{"compound": "rhombohedral Bi2SSeTe", "space_group": "R3m, rhombohedral", "method": "HSE06@PBE", "calculated smallest valence-to-conduction band gap at the same k-point [eV]": 0.344}
{"compound": "triclinic ordered In0.5Al1.25Ga0.25O3", "space_group": "P1, triclinic", "method": "GGA-PBEsol", "remark": "doubtful: it includes the strain energy of another functional's geometry", "E_f [eV per atom]": -2.48}
{"compound": "TiVWN3", "space_group": "Amm2", "method": "GGA-PBE", "E_f [eV per atom]": -1.03}
{"compound": "PdPt2Co3O6", "space_group": "C2/m", "system": "(010) surface, 8.4 Å film", "method": "LDA", "workfunction [eV]": 4.69}
{"compound": "InSn", "space_group": "C2/m", "system": "(010) surface, 8.5 Å film", "method": "AM05", "workfunction [eV]": 3.64}
{"compound": "Al3BN4", "system": "sheet", "method": "LAK", "EA [eV]": 2.26}
{"compound": "MnP-type PtGe", "space_group": "Pnma, orthorhombic", "method": "GGA-PBEsol", "volume per atom [Å^3/atom]": 16.1, "expt.": "volume 16.08 Å³/atom (diffraction)"}
{"compound": "rhombohedral ordered AlP0.5As0.5(11-20) slab", "space_group": "R3m, rhombohedral", "system": "5.9-Å-thick slab", "method": "LDA", "calculated smallest valence-to-conduction band gap at the same k-point [eV]": 0.265}